Computed values

InS, sheet, +1.5% uniaxial strain along a shortest lattice vector by r2SCAN+D3(BJ) → calculated E$_{g}$ (direct) 2.378 eV
ScAlN$_{2}$ [Pmmn] by PBE → mean atomic volume 10.1 Å3/atom
Hf2IrNi [P4/mmm] by AM05 → calculated bandgap energy 0.00 eV
TaNbP2 [Pmmn] by PBE → mean atomic volume 16.2 Å3/atom
CsPbBrCl$_{2}$ perovskite [P4/mmm], under biaxial strain of -3% in the (100) plane, other dimensions fixed by r²SCAN (remark: doubtful: the result may have an error that comes from the set-up or the analysis) → electron effective mass 0.23 m_e
YScNi$_{2}$Ga$_{10}$ [Pmmm], shear strain of +1.5% between the [100] and [001] directions by MACE-MPA-0 (machine-learned potential) → strain-induced change in total energy 0.482 meV atom⁻¹, shearing stress (τ) 0.603 GPa
zinc-blende BP [F-43m], -4.5% biaxial strain in the (111) plane by r²SCAN → mean atomic volume 10.7 Å3/atom [measured: unstrained BP (F-43m): volume 11.68 Å³/atom (diffraction)]
demicheleite-(I) (bismuth sulfide iodide), +1.5% [010] uniaxial strain by PBE+D3(BJ) → mean atomic volume 29.9 Å3/atom [measured: unstrained BiSI (Pnma): volume 29.62 Å³/atom (diffraction)]